DFT results

Cs2 I6 Pd1 in #225 was studied in DFT-HSE06, where its computed band gap E_g equals 0.53 eV.

Within DFT-HSE06, Cu2 O2 Zn1 in #21 is found to have a computed band gap E_g of 1.29 eV.

Ag1 Li3 Si4 Th2 in #21 was studied in DFT-r2SCAN, where its computed band gap E_g equals 0.00 eV.

CsCl-type CaPd was studied in DFT-PBE, where its computed band gap E_g equals 0.00 eV.

hexagonal La2O2S was studied in GW (G0W0 from r2SCAN), where its computed band gap E_g equals 4.68 eV.

Mo2 O15 Te2 W1 in #1 was studied in DFT-HSE06, where its computed band gap E_g equals 2.99 eV.

H2 I2 Lu2 Se1 in #44 was studied in DFT-HSE06, where its computed band gap E_g equals 1.63 eV.

Within DFT-r2SCAN, CeNiN in P42/mmc is found to have a computed band gap E_g of 0.00 eV.

Within DFT-HSE06, PtO2 in R-3m is found to have a computed band gap E_g of 2.98 eV. In the lab, PtO2 (P-3m1) shows a band gap of 1.3 eV (film, optical).

Nb4 Sn1 W5 in #166 (without spin polarization) was studied in DFT-r2SCAN, where its computed band gap E_g equals 0.00 eV.

Within DFT-r2SCAN, H4 Pd1 Sr2 in #139 is found to have a computed band gap E_g of 1.12 eV.

Pt4 S3 Se1 in #115 was studied in DFT-r2SCAN, where its computed band gap E_g equals 0.61 eV.

Within DFT-r2SCAN, rutile MgF2 in P42/mnm is found to have a computed band gap E_g of 8.07 eV. In experiments on it, the optical gap is 11.8 eV (single crystal, approximate one-photon absorption edge).

CaNbVO6 in Cm was studied in DFT-HSE06, where its computed band gap E_g equals 4.10 eV.

Within DFT-r2SCAN, F1 N1 Sc2 in #166 is found to have a computed band gap E_g of 0.00 eV.

Ag1 Cl4 O1 Ta1 in #5 was studied in r2SCAN+rVV10, where its computed band gap E_g equals 2.29 eV.

O9 P2 Sn4 in #82 was studied in DFT-r2SCAN, where its computed band gap E_g equals 2.79 eV.

Cd1 O6 Sn2 Sr1 in #146 was studied in DFT-HSE06, where its computed band gap E_g equals 3.33 eV.

Within GW (G0W0 from r2SCAN), 3R-Lu2CCl2 is found to have a computed band gap E_g of 1.95 eV.

Ba1 Mg2 Sb2 in #139 was studied in r2SCAN+rVV10, where its computed band gap E_g equals 0.68 eV.

Ba2 O6 Sn1 Te1 in #225 was studied in r2SCAN+rVV10, where its computed band gap E_g equals 0.94 eV.

O2 S1 in #41 was studied in DFT-HSE06, where its computed band gap E_g equals 4.10 eV.

Within G0W0 with spin-orbit coupling, Bi1 S2 Tl1 in #166 is found to have a computed band gap E_g of 0.51 eV. In experiments on it, the band gap is 0.4 eV.

Within DD-r2SCANH with spin-orbit coupling, As1 I1 Te1 in #156 is found to have a computed band gap E_g of 1.01 eV.